Simulation summary

Compound	Symmetry	Case	Theory	Remark	Result	lab value
CoCsF4Li	P4/mmm, No. 123	at 1.5 GPa	HSE03	-	calculated band gap 0.0 eV	-
AgCuNi4Sn2	R-3m, No. 166	-1.5% biaxial strain in the (10-10) plane	PBE	-	volume 14 Å³/atom	-
CoAl	P63/mmc	spins ferromagnetic	LDA	-	density of states within about 0.4 eV of the Fermi level 0.858 states/eV per atom; spin polarisation near the Fermi level -25.02 %; largest spin moment on one atom 0.524 μB	-
In3P2Sb	Imm2, No. 44	-	PBEsol	without LO-TO splitting	highest zone-center phonon 315 cm-1	In3P2Sb (alloy, F-43m): highest zone-centre phonon 295 cm⁻¹ (film, room-temperature Raman scattering)
NbSe8TaV2	C2/m, No. 12	-	optB88-vdW	-	formation energy -0.7 eV/atom	-
CuSn4	I4/mmm, No. 139	-	PBE	-	formation energy 0.1 eV/atom	-
Mo3Te8Zr	Pm, No. 6	at 0.5 GPa	rVV10	-	volume 27 Å³/atom	-
GaSbP2	P-4m2	-	MACE-MPA-0 (machine-learned potential)	-	lowest optical phonon at the zone centre (negative if imaginary) 49.73 cm⁻¹	-
CsCl-type LaZn	-	-	revPBE	-	density of states within about 0.2 eV of the Fermi level 1.062 states/eV per atom; mean Fermi velocity 4.050 10⁵ m/s	-
YSc2GaN4	Cm	on the lattice of YSc2InN4	PBE	-	hole mass (harmonic mean over directions) 0.682 m_e	-
GeO2Sn	Cm, No. 8	-	RPBE	doubtful: it includes the strain energy of another functional's geometry	formation energy -0.9 eV/atom	-
HfSSe	P3m1	-	PBE+D3(BJ)	-	volume 23 Å³/atom	-
spinel CdCr2S4	Fd-3m	no spin	LDA	-	lattice constant a 9.861 Å; density 4.775 g/cm³; mean distance to the nearest neighbour 2.329 Å	CdCr2S4 (spinel, Fd-3m): a = 10.19 Å, density 4.23 g/cm³ (experimental density)
Al3C3Sc	P6_3/mmc, No. 194	+2.25% biaxial strain in the (0001) plane, other dimensions held	r2SCAN	without LO-TO splitting	highest zone-center phonon 836 cm-1	-
GeSe4Sn	-	isolated sheet	LDA	-	electron affinity 5.8 eV	-
CuBiO2	R-3m	-	r2SCAN	doubtful	density of states within about 0.2 eV of the Fermi level 0.082 states/eV per atom	-
NNi3Zn	Pm-3m, No. 221	-	SCAN	-	calculated band gap 0.0 eV	band gap 0 eV (perovskite, a metal, no gap)
Hf2NiRu	Immm, No. 71	-	LDA	doubtful: it includes the strain energy of another functional's geometry	formation energy -0.5 eV/atom	-
GaN (gallium mononitride)	-	+3% biaxial strain in the (0001) plane, other dimensions held	PBE	-	electron effective mass 0.13 m_e	unstrained GaN (P63mc): electron mass 0.22 m_e (300 K, experimental literature value)
Ba2InGaO4F2	I4/mmm	-	HSE06	-	calculated smallest direct gap 3.313 eV	-
Al2LaLuO6	P-3m1, No. 164	-	PBE0@PBE	-	calculated smallest direct gap 6.224 eV	-
Hf2SnSiO8	Cmm2	-	PBE	-	transverse speed of sound in a polycrystal 3.816 km/s; elastic Debye temperature 561.8 K	-
Al3NiPt	P3m1, No. 156	-	LDA	doubtful: it includes the strain energy of another functional's geometry	formation energy -0.8 eV/atom	-
WMo2ReS8	P3m1	+3.6% biaxial strain in the (0001) plane, other dimensions held	PBE+D3(BJ)	-	mean distance to the nearest neighbour 2.419 Å; shortest distance from Mo to its first shell of neighbours 2.426 Å; longest distance from Mo to its first shell of neighbours 2.427 Å	-